Calculated properties

BaNd$_2$Fe$_2$O$_7$ (space group P4$_2$/mnm) by r²SCAN+U => volume 13 Å³ per atom
LiMgPdCu (space group P4/nmm) by DFT (PBEsol) => volume 14 Å³ per atom
HfZrBr$_4$ (space group Pm) by r²SCAN+rVV10 => volume 24 Å³ per atom
Ca$_3$FeO$_4$ (space group R$\bar{3}$m) by r²SCAN+U => volume 13 Å³ per atom
Y$_6$Se$_9$S$_2$ (space group Pm) by DFT (r2SCAN) => volume 23 Å³ per atom
Sr$_2$MnFeO$_6$ (space group C2/m) by DFT (r2SCAN) => volume 12 Å³ per atom
CoTiSb2O6 (space group I-42d) by r²SCAN+U => volume 16 Å³ per atom
BiBr3 (space group C2/m) by r²SCAN+D4 => volume 36 Å³ per atom [measured: volume = 36.37 Å³/atom (diffraction)]
rubidium hexabromoplatinate (Rb$_2$PtBr$_6$) (space group P6$_3$mc) by r²SCAN+rVV10 => volume 31 Å³ per atom
LiCuMn$_2$O$_6$ (space group R3) by DFT (r2SCAN) => volume 9 Å³ per atom
FeHfI$_3$Cl$_3$ (space group Pmn2$_1$) by r²SCAN+rVV10 => volume 32 Å³ per atom
Lu$_2$Ni$_2$Zn (space group Immm) by DFT (r2SCAN) => volume 17 Å³ per atom
NaLiTe (space group Pnma) by HSEsol => volume 24 Å³ per atom [measured: volume = 25.07 Å³/atom (diffraction)]
Ni$_3$Be$_4$ (space group P4$_2$/mnm) by DFT (r2SCAN) => volume 9 Å³ per atom
BaCdAs (space group C2/m) by DFT (r2SCAN) => volume 31 Å³ per atom
Ba$_2$Ga$_3$GeH$_3$ (space group P3m1) by DFT (r2SCAN) => volume 19 Å³ per atom
Li$_2$Zn(CO$_3$)$_2$ (space group R$\bar{3}$) by DFT (r2SCAN) => volume 9 Å³ per atom
NaMn2F6 (space group P21/c) by DFT (r2SCAN) => volume 13 Å³ per atom
MnFeF$_6$ (space group P2/c) by r²SCAN+U => volume 13 Å³ per atom
K$_2$Fe$_3$F$_8$ (space group R$\bar{3}$) by r²SCAN+U+rVV10 => volume 16 Å³ per atom
NaNiSn (space group Cmcm) by DFT (r2SCAN) => volume 21 Å³ per atom
cobalt pyrovanadate (Co$_2$V$_2$O$_7$) (space group C2/c) by r²SCAN+U => volume 13 Å³ per atom [measured: Co2V2O7 (P21/c): volume = 11.71 Å³/atom (diffraction)]
Na2MgRhH6 (space group Fm-3m) by DFT (r2SCAN) => volume 10 Å³ per atom
LiCrGe (space group F-43m) by DFT (PBE) => volume 17 Å³ per atom
cinnabar (mercury sulfide) by r²SCAN+rVV10 => volume 24 Å³ per atom [measured: volume = 23.55 Å³/atom (diffraction)]
rock-salt HoTe (space group Fm-3m) by DFT (r2SCAN) => volume 29 Å³ per atom [measured: volume = 27.98 Å³/atom (diffraction)]
MgSn$_2$P$_2$ (space group R$\bar{3}$m) by rev-vdW-DF2 => volume 23 Å³ per atom
AgScS$_2$ (space group R$\bar{3}$m) by DFT (r2SCAN) => volume 19 Å³ per atom
Rb2NaPrAs2 (space group P-4m2) by DFT (r2SCAN) => volume 34 Å³ per atom
Mn$_2$Cr$_4$Te$_7$Se (space group R3m) by DFT (r2SCAN) => volume 27 Å³ per atom
Mg$_2$ScAlTe$_5$ (space group P3m1) by r²SCAN+rVV10 => volume 29 Å³ per atom
KLiTe (space group P6$_3$/mmc) by DFT (PBE) => volume 32 Å³ per atom [measured: KLiTe (P4/nmm): volume = 30.12 Å³/atom (diffraction)]